| crystal | symmetry | theory | result | experiment |
|---|---|---|---|---|
| ZnPtO₃ | R3̄ | r²SCAN's bands fitted to HSE06's (with spin-orbit coupling) | band gap of the bands used, in HSE06 with spin-orbit coupling 3.35 eV | - |
| (110)-oriented HfZrTi₂Sb₂ surface | I4mm | PBEsol | work function 3.41 eV | - |
| Sc₄GeS₂ | R3̄m | r²SCAN+rVV10 | width of the hyperbolic range of photon energy 0.00 eV; chroma C* 7; lightness L* 73; redness a* 2; yellowness b* 7; least plasma energy over polarisations 1.70 eV | - |
| silver sesquioxide (Ag₂O₃) | Fdd2 | Boltzmann equation in r²SCAN | share of the lattice thermal conductivity that is tunnelling between modes at 300 K by the Boltzmann equation in r2SCAN 1.60 %; ratio of the best direction's lattice thermal conductivity to the worst's at 300 K by the Boltzmann equation in r2SCAN 2.58; lattice thermal conductivity in its worst direction at 300 K by the Boltzmann equation in r2SCAN 12.99 W/(m K); mean width of the phonons, as a share of their frequency, at 300 K by the Boltzmann equation in r2SCAN 0.54 %; mean lattice thermal conductivity at 300 K by the Boltzmann equation in r2SCAN 23.59 W/(m K); mean lattice thermal conductivity in r2SCAN at 300 K in grains of 50 nm 8.7 W/(m K) | - |
| Ca₃Mn₂Si₃O₁₂ | I4₁/a | r²SCAN+U | volume 11.0 Å³ per atom | Ca3Mn2Si3O12 (Ia-3d): volume = 10.99 Å³/atom (diffraction) |
| Sc4Sb3S | Cmmm | r²SCAN+rVV10, with independent particles | film's extinction coefficient k at 248 nm 1.99; film's refractive index n at 248 nm 1.93 | - |
| (101̄4)-oriented SnSb₃ surface | R3̄m | r²SCAN+rVV10 | surface energy 0.44 J/m² | - |
| TaTe₃ | Cmcm | G0W0 from r²SCAN | lifetime of electrons at 2 eV by G0W0 8.2 fs; inelastic mean free path of electrons at 2 eV by G0W0 2.9 nm; inelastic mean free path of electrons at 5 eV by G0W0 0.9 nm; lifetime of holes at 2 eV by G0W0 5.5 fs; inelastic mean free path of holes at 2 eV by G0W0 1.7 nm | - |
| NbICl3 | Immm | r²SCAN+rVV10 | volume 28.4 Å³ per atom | - |
| NiTi₂(PO₄)₃ | R3̄c | r²SCAN+U | volume 12.1 Å³ per atom | - |
| yttrium chromate(V) (YCrO₄) | I4₁/amd | r²SCANh | volume 13.1 Å³ per atom | volume = 13.17 Å³/atom (diffraction) |
| SrAg₂GeS₄ | I222 | r2SCAN | electronic permittivity 6.08; lowest optical vibration at Γ 54 cm⁻¹; highest vibration at Γ, with the longitudinal shift 407 cm⁻¹; largest principal static permittivity 16.0 | - |